First-principles data

formula	space group	theory	polycrystalline longitudinal sound velocity [km/s]	polycrystalline shear wave velocity vs [km/s]	Debye temperature θD calculated from elastic constants [K]	experimental value
Ba8CaZn7As8F8	I-4m2	r2SCAN, from the elastic constants	4.03	2.27	266	-
LiGe	I4_1/a	r2SCAN+rVV10, from the elastic constants	4.63	2.70	345	-
Sc3Sb2Se	Immm	r2SCAN+rVV10, from the elastic constants	5.11	2.98	337	-
CaZrV2O8	I-4	r2SCAN, from the elastic constants	7.34	3.73	551	-
A15 trimolybdenum silicide	Pm-3n	r2SCAN, from the elastic constants	7.09	3.94	534	Debye temperature 560 K (polycrystal, calorimetric, low-temperature specific heat)
BiScO3 (bismuth scandate)	R3c	r2SCAN+rVV10, from the elastic constants	4.71	2.48	341	-
HgWO4 (mercury tungstate)	C2/c	r2SCAN, from the elastic constants	3.75	1.99	268	-
BaZrTe3	Pnma	r2SCAN+rVV10, from the elastic constants	3.32	1.88	191	-
HfTiN2	P4/mmm	r2SCAN, from the elastic constants	7.32	4.29	639	-
LiRu2B2	P4/mbm	r2SCAN, from the elastic constants	7.40	4.20	648	-
Ga2BiSb	I-42d	r2SCAN+rVV10, from the elastic constants	3.71	2.14	226	-
ordered In1.5Ga0.5O3	R-3	r2SCAN, from the elastic constants	6.27	3.21	462	-